BiGeSbO6 (P-31c, #163) by HSE -> electronic contribution to the dielectric constant 4.42, refractive index 2.10, optical birefringence 0.006, electronic zero-frequency reflectivity R(0) 0.126, optical polarizability 14.6 Å³ per formula unit
Tl2SiF6 (Fm-3m, #225) by HSE -> electronic contribution to the dielectric constant 2.47, refractive index 1.57, optical birefringence 0.000, electronic zero-frequency reflectivity R(0) 0.049, optical polarizability 11.8 Å³ per formula unit; vs measured: refractive index = 1.546 (powder, at 589 nm, grain immersion in white light)
ZnBeS2 (R3m, #160) by r²SCAN -> electronic contribution to the dielectric constant 5.19, ionic dielectric constant 2.82, refractive index 2.28, optical birefringence 0.028, electronic zero-frequency reflectivity R(0) 0.152, optical polarizability 9.45 Å³ per formula unit
kutnahorite (CaMn(CO3)2) by HSE -> electronic contribution to the dielectric constant 2.78, refractive index 1.67, optical birefringence 0.189, electronic zero-frequency reflectivity R(0) 0.062, optical polarizability 9.98 Å³ per formula unit; vs measured: refractive index = 1.73 (kutnahorite, at 589 nm, in the basal plane), size of the birefringence = 0.19 (kutnahorite, at 589 nm)
NaSrP3O9 (P-1, #2) by r²SCAN -> electronic contribution to the dielectric constant 2.45, ionic dielectric constant 3.39, refractive index 1.57, optical birefringence 0.029, electronic zero-frequency reflectivity R(0) 0.049, optical polarizability 14.4 Å³ per formula unit
SrNiF5 (C2/c, #15) by HSE -> electronic contribution to the dielectric constant 2.33, refractive index 1.53, optical birefringence 0.037, electronic zero-frequency reflectivity R(0) 0.044, optical polarizability 7.80 Å³ per formula unit
LuPS4 (P2_1/c, #14) by HSE -> electronic contribution to the dielectric constant 4.75, refractive index 2.18, optical birefringence 0.301, electronic zero-frequency reflectivity R(0) 0.138, optical polarizability 18.2 Å³ per formula unit
TiV3O8 (Cc, #9) by HSE -> electronic contribution to the dielectric constant 5.33, refractive index 2.31, optical birefringence 0.094, electronic zero-frequency reflectivity R(0) 0.156, optical polarizability 19.6 Å³ per formula unit
BaZnF4 (Cmc21) by HSE -> electronic contribution to the dielectric constant 2.32, refractive index 1.52, optical birefringence 0.030, electronic zero-frequency reflectivity R(0) 0.043, optical polarizability 6.48 Å³ per formula unit; vs measured: refractive index = 1.49 (at 1060 nm, least principal value)
RbCu3S2 (C2/m, #12) by HSE -> electronic contribution to the dielectric constant 5.91, refractive index 2.43, optical birefringence 0.363, electronic zero-frequency reflectivity R(0) 0.174, optical polarizability 16.5 Å³ per formula unit
Ba2CrS4 (Pnma, #62) by HSE -> electronic contribution to the dielectric constant 5.89, refractive index 2.43, optical birefringence 0.173, electronic zero-frequency reflectivity R(0) 0.173, optical polarizability 27.0 Å³ per formula unit
Bi2FeGaO6 (Cm, #8) by HSE -> electronic contribution to the dielectric constant 5.22, refractive index 2.29, optical birefringence 0.180, electronic zero-frequency reflectivity R(0) 0.153, optical polarizability 18.6 Å³ per formula unit